| Crystal | Symmetry | System | Theory | Remark | Result | experiment |
|---|---|---|---|---|---|---|
| PdCu2Se4 | Imma | neutral antisite selenium on the palladium sublattice, 28-atom simulation cell | hybrid DFT (HSE06) | - | density of states N(E) averaged over approximately EF ± 0.4 eV 0.470 states/eV per atom | - |
| Ag3SiTe4 | I-42m | - | DFT (LDA) | - | density of states N(E) averaged over approximately EF ± 0.4 eV 0.495 states/eV per atom | - |
| Sc5SbTe5 | P-1 | neutral Te-on-Sc antisite (site 2 of 3), 33-atom cell, from the pure elements | DFT (PBEsol) | - | defect formation enthalpy ΔHf 3.1 eV | - |
| Hf2PdNiSi4 | Pm | - | HISS | - | density of states N(E) averaged over approximately EF ± 0.4 eV 0.350 states/eV per atom | - |
| Ni2ZrGe2 | P4/nmm | - | PET-OMat-S (machine-learned potential) | - | arithmetic mean of the Voigt and Reuss shear moduli 38.90 GPa; Hill Young's modulus EH 107.1 GPa; single-crystal elastic constant C11 174.8 GPa; single-crystal elastic constant C12 123.2 GPa; single-crystal elastic constant C13 131.3 GPa; single-crystal elastic constant C33 177.9 GPa | - |
| La2Pd5Zn2 | P4/mmm | neutral zinc vacancy, 36-atom simulation cell | DFT (r2SCAN) | - | density of states N(E) averaged over approximately EF ± 0.4 eV 0.416 states/eV per atom | - |
| Ca2Bi2O7 | Imma | Zr substituting for Bi (site 1 of 2), 1 in 8 | r²SCAN+D3(BJ) | - | substitutional energy -6.0 eV | - |
| Sc3AsSe2 | C2/m | - | BEEF-vdW | - | cell volume per atom 21 Å³ per atom | - |
| NaLiMnI4 | I-4 | - | DFT (r2SCAN) | - | heat of formation -1.3 eV per atom | - |
| Ag2PdSn | P-6m2 | - | hybrid DFT (HSE06) | doubtful: it includes the strain energy of another functional's geometry | heat of formation 0.1 eV per atom | - |
| MoAl5 | R-3c | zinc dopant on a molybdenum site, Zn doping level: 12.5% | DFT (LDA) | - | density of states N(E) averaged over approximately EF ± 0.4 eV 0.328 states/eV per atom | - |
| ScCoGe (10-10) surface | P-62m | 22.0 Å slab | MACE-MPA-0 (machine-learned potential) | - | E_surf 1.8 J m-2 | - |
| Hg3CdSeSTe2 | Pm | - | DFT (r2SCAN) | - | computed energy gap 0.0 eV | - |
| ZrCuSiAs-type LaZnAsO | - | mercury dopant on a zinc site, 1-in-8 replacement | DFT (LDA) | doubtful: it includes the strain energy of another functional's geometry | substitutional energy 0.8 eV | - |
| Mg4ZnSe5 | R3m | - | DFT (PBEsol) | - | cell volume per atom 25 Å³ per atom | - |
| Y6BSe3S2 | C2/m | - | DFT (PBEsol) | - | cell volume per atom 22 Å³ per atom | - |
| BaFe2Al9 | P6/mmm | manganese dopant on an iron site, Mn doping level: 25% | PBEsol+DMFT | - | max. long-lived d moment (PM state) 0.981 μB; max. d-shell μ_inst 2.050 μB | - |
| strontium dialuminate | C2/c | cadmium dopant on an aluminum site (site 1 of 2), 1-in-16 replacement | hybrid DFT (HSE06) | - | computed largest spacing between adjacent energy levels near the Fermi level 3.061 eV; computed energy separation between the highest filled and lowest empty states 2.227 eV; net spin magnetization integrated over the cell 1 μB; largest on-site spin moment 0.583 μB | SrAl4O7 (C2/c): optical gap 5.11 eV (powder, doped with 15% Dy3+, combustion synthesis, UV absorption) |
| Hg3Zn2Se2Te3 | Cm | (010) surface, 8.7 Å film | DFT (r2SCAN) | - | avg. NN distance rNN 2.561 Å; extent of the slab's atomic coordinates along the surface normal 7.361 Å; shortest nearest-neighbor distance 2.395 Å | - |
| Sr3GeO | Imma | - | DFT (LDA) | - | cell volume per atom 24 Å³ per atom | Sr3GeO (Pnma): volume 25.73 Å³/atom (diffraction) |
| RbPtO6I | P312 | - | hybrid DFT (HSE06) | - | computed minimum direct band gap 3.961 eV | - |
| ZrPd2Si2 | I4/mmm | germanium dopant on a silicon site, 1-in-10 replacement | r²SCAN+rVV10 | - | density of states N(E) averaged over approximately EF ± 0.4 eV 0.480 states/eV per atom | - |
| Cd3ZnHg2O6 | C2/m | - | DFT (PBEsol) | - | Debye temperature from elastic constants 210.4 K | - |
| NiCu2Al2 | - | (010) film, ~7 Å thick ({001} of the parent tetragonal lattice), outermost Al replaced by Sn | hybrid DFT (HSE06) | - | computed energy gap 0.0 eV | - |